DFT results

At the r²SCAN+rVV10 level, the (331) surface of fluorite-type PtSn$_{2}$ shows a surface formation energy of 0.85 J m-2.
According to PBE, Li$_{2}$Pt in P6/mmm, #191 has a crystal density of 8.49 g/cc, a decomposition energy ΔE$_{d}$ (compound minus competing phases) of -59 meV/atom, a cohesive energy per atom of 3.46 eV/atom and a DOS(E$_{F}$) of 0.24 per eV per atom.
At the r2SCAN level, ThUAl$_{4}$ in F$\bar{4}$3m, #216 shows a cell volume per atom of 20.7 A^3/atom.
At the r²SCAN+rVV10 level, BeZr$_{6}$Cl$_{12}$ in R$\bar{3}$, #148 shows a total magnetic moment per atom of 0.00 μ_B/atom.
According to r²SCAN ΔSCF with a full core hole, a surface with HS–Si(O)–Si–F dimers under +0.5% strain has a Si 2p binding energy shift of the right atom of 1.04 eV.
At the r²SCAN+rVV10 level, NaGaSiTe4 in I-4 shows a crystal density of 4.55 g/cc and a cohesive energy per atom of 3.14 eV/atom.
At the HSE06 level, RaBeSe$_{2}$ in P2$_{1}$/c, #14 shows a theoretical E$_{g}$ of 3.28 eV.
At the PBE level, BaAu in Pm$\bar{3}$m, #221 shows a ΔH$_{f}$ of -0.71 eV/atom.
According to r²SCAN+rVV10, the (001) surface of Ta$_{9}$P in P4/nmm, #129 has a workfunction of 4.96 eV.
According to HSE06, chalcopyrite CuInTe$_{2}$ has a theoretical min. direct gap of 1.04 eV, a crystal density of 5.89 g/cc and a decomposition energy ΔE$_{d}$ (compound minus competing phases) of -66 meV/atom. When CuInTe2 (I-42d) is measured, the band gap is 0.95 eV and the density is 6.02 g/cm³ (chalcopyrite).
According to PBE, the HO–Si(O)(O)–O–Si–Br surface dimer under +1% strain has a strain and steric energy penalty of 0.28 eV per dimer.
At the r2SCAN level, CeNiGa in Pnma, #62 shows a cell volume per atom of 18.3 A^3/atom.
According to r2SCAN, MgPdPt in Cmmm has a cell volume per atom of 15.3 A^3/atom.
According to r²SCAN+rVV10, the (01$\bar{1}$2) surface of KLa$_{2}$PTe$_{2}$ in P$\bar{3}$m1, #164 has an ionization potential (semilocal DFT) of 4.60 eV and a χ (semilocal DFT) of 3.68 eV.
According to the study of doping limits (r²SCAN, against HSE06's band edges), orthorhombic SnF$_{2}$ has an E$_{C}$ − E$_{F}$ at the n-type doping limit of 1.83 eV.
According to r2SCAN, Y$_{2}$Ru$_{2}$Al in Cmce, #64 has a ΔH$_{f}$ of -0.49 eV/atom.
According to r2SCAN, KCu$_{2}$O$_{4}$ in Cmmm, #65 has a site magnetic moment (max.) of 0.16 μ_B, a μ_0M_s of 0.11 T, a magnitude of the spin polarisation of the Fermi-level density of states of 100 % and a FM stabilisation energy against the most favourable competing order of 31.5 meV per magnetic atom.
At the HSE06, with the vacuum from r²SCAN+rVV10 level, the (110) surface of Cu$_{3}$TaTe$_{4}$ in P$\bar{4}$3m, #215 shows an ionization energy I from DFT-HSE06 of 4.85 eV and an electron affinity χ of the lowest-energy surface calculated with HSE06 of 3.12 eV.
According to r²SCAN+rVV10, BaU$_{2}$O$_{7}$ in I4/mmm, #139 has a total magnetic moment per atom of 0.00 μ_B/atom.
According to r²SCAN+rVV10, MgBrCl in P$\bar{3}$m1, #164 has a cell volume per atom of 25.4 A^3/atom.
At the r²SCAN+D4 level, AuSe in P2/m, #10 shows a theoretical min. direct gap of 1.44 eV.
At the r²SCAN+rVV10 level, RbSrCl3 in Pnma shows a cell volume per atom of 32.6 A^3/atom.
At the r2SCAN level, the (011) surface of La$_{3}$Pt$_{4}$Cu$_{4}$ in Immm, #71 shows an E$_{ad}$ (intact CH$_{4}$, r2SCAN) of -0.20 eV.
At the r2SCAN level, YPt$_{2}$ in P6$_{3}$/mmc, #194 shows a cell volume per atom of 18.7 A^3/atom. Experiment gives YPt2 (Fd-3m) a volume of 18.12 Å³/atom (diffraction).
According to PBE surface energies in the Wulff construction, IrAl (B$_{2}$) with Al richness of 0.05 has a relative surface area of the dominant facets of 99.9 %.
At the drift-diffusion with HSE06 levels and capture coefficients level, the Ca defect in 3e16 cm⁻³ doped Ga$_{21}$In$_{15}$N$_{36}$ of thickness 400 nm shows a log10(J$_{dark}$) of -25.2 A/cm².
According to r2SCAN, hydrogen in an interstitial position in Gd$_{3}$Y$_{2}$Pt$_{2}$Sb in I$\bar{4}$2m, #121 has a H binding energy (one added atom) of 1.15 eV, an effective volume of one added hydrogen atom of 1.2 Å³ and a difference in total cell magnetic moment (with minus without one interstitial H atom) of -0.07 μ_B.
According to HSE06, BaSrScAlPo5 in Cmc21 has a theoretical min. direct gap of 1.36 eV.
According to r2SCAN, ZnMoO4 in P2/c has a total magnetic moment per atom of 0.00 μ_B/atom.
According to r2SCAN, Ba$_{2}$YFeO$_{6}$ in Fm$\bar{3}$m, #225 has a ΔH$_{f}$ of -2.74 eV/atom.
At the DD-r²SCANH with spin-orbit coupling level, Y$_{3}$ScO$_{6}$ in R$\bar{3}$, #148 shows a lowest direct band-to-band transition energy minus band gap in DD-r2SCANH of 0.00 eV.
According to r²SCAN+rVV10, Ba$_{2}$La$_{6}$Te$_{7}$ in Fm$\bar{3}$m, #225 has a cell volume per atom of 37.6 A^3/atom.